DFT results

## Al2Pd2Sm [I4/mmm, no. 139]
SevenNet-0 (machine-learned potential) results
remark: doubtful: it relaxed to a cell whose proportions differ from the given one's by over 8%; without LO-TO splitting
highest Γ-point phonon frequency: 343 1/cm

## HfN [P63/mmc, no. 194]
DFT-r2SCAN results
remark: without LO-TO splitting
highest Γ-point phonon frequency: 658 1/cm

## InTe [P-6m2, no. 187]
PET-MAD-S 1.6+D3(BJ) (machine-learned potential) results
remark: without LO-TO splitting
highest Γ-point phonon frequency: 208 1/cm

## Al3GaN4 [Pm-3m], at 16 GPa
PET-OMat-S (machine-learned potential) results
remark: without LO-TO splitting
highest Γ-point phonon frequency: 725 1/cm

## Ge2Si [I-4m2, no. 119], biaxially strained by -2% in the (110) plane
DFT-PBEsol results
remark: without LO-TO splitting
highest Γ-point phonon frequency: 412 1/cm

## ordered AlP0.25As0.75 [Amm2, no. 38], applied [001]–[010] shear of +5.4%
DFT-PBEsol results
remark: without LO-TO splitting
highest Γ-point phonon frequency: 410 1/cm

## 2H-WS2
rev-vdW-DF2 results
remark: without LO-TO splitting
highest Γ-point phonon frequency: 430 1/cm
observed: highest zone-centre phonon = 438.3 cm⁻¹ (powder, 300 K, infrared reflectance)

## δ-TiH2 [Fm-3m, no. 225], +2.4% strain along the [111] axis, no transverse cell relaxation
DFT-PBEsol results
remark: without LO-TO splitting
highest Γ-point phonon frequency: 1301 1/cm

## Pd2CaSi2 [I4/mmm, no. 139]
DFT-PBEsol results
remark: without LO-TO splitting
highest Γ-point phonon frequency: 399 1/cm

## Al2InP3 [P3m1, no. 156], +2% strain along the [1-100] axis, no transverse cell relaxation
DFT-PBE results
remark: without LO-TO splitting
highest Γ-point phonon frequency: 421 1/cm

## fcc ScH2, biaxially strained by +2% in the (001) plane
PET-OMAD-S (machine-learned potential) results
remark: without LO-TO splitting
highest Γ-point phonon frequency: 1168 1/cm

## TaMnCoAl [F-43m]
WC results
remark: without LO-TO splitting
highest Γ-point phonon frequency: 342 1/cm

## Cd4SSe2Te [Cm, no. 8]
PET-OMAD-S (machine-learned potential) results
remark: without LO-TO splitting
highest Γ-point phonon frequency: 264 1/cm

## Zr2CN [R-3m, no. 166]
DFT-PBEsol results
remark: without LO-TO splitting
highest Γ-point phonon frequency: 632 1/cm

## MoSb [P-6m2, no. 187]
DFT-PBEsol results
remark: without LO-TO splitting
highest Γ-point phonon frequency: 258 1/cm

## A7 Sb, uniaxial strain ∥ [11-20]: +2%
DFT-PBE results
remark: without LO-TO splitting
highest Γ-point phonon frequency: 148 1/cm
observed: Sb (R-3m): highest zone-centre phonon = 150 cm⁻¹ (at room temperature, by Raman spectroscopy, on crystalline antimony of 99.999% purity)

## NdSe [Fm-3m, no. 225], using the NdTe cell parameters
PET-OMat-S (machine-learned potential) results
remark: without LO-TO splitting
highest Γ-point phonon frequency: 115 1/cm

## InGeSbTe4 [I-4m2, no. 119]
PET-OMAD-S (machine-learned potential) results
remark: without LO-TO splitting
highest Γ-point phonon frequency: 127 1/cm

## Au2NiAg [F-43m], on the lattice of Cu2NiAg
DFT-PBE results
remark: without LO-TO splitting
highest Γ-point phonon frequency: 255 1/cm

## Ga2InAs3 [Imm2, no. 44], uniaxial strain ∥ [001]: +1.5%
GFN1-xTB (tight binding) results
remark: without LO-TO splitting
highest Γ-point phonon frequency: 251 1/cm

## Ti2SrPbO6 [P-6m2, no. 187]
SevenNet-l3i5 (machine-learned potential) results
remark: without LO-TO splitting
highest Γ-point phonon frequency: 680 1/cm

## ε-FeSi [P213], -2% uniaxial strain along [001]
DFT-PBE results
remark: without LO-TO splitting
highest Γ-point phonon frequency: 477 1/cm
observed: unstrained FeSi (cubic B20, P213): highest zone-centre phonon = 454 cm⁻¹ (single crystal, 4 K, far-infrared reflectivity)

## Al2AsSb [R3m]
DFT-r2SCAN results
remark: without LO-TO splitting
highest Γ-point phonon frequency: 361 1/cm

## AlN [Fm-3m]
DFT-PBE results
remark: without LO-TO splitting
highest Γ-point phonon frequency: 442 1/cm
observed: AlN (F-43m): highest zone-centre phonon = 646 cm⁻¹ (film, infrared spectroscopic ellipsometry)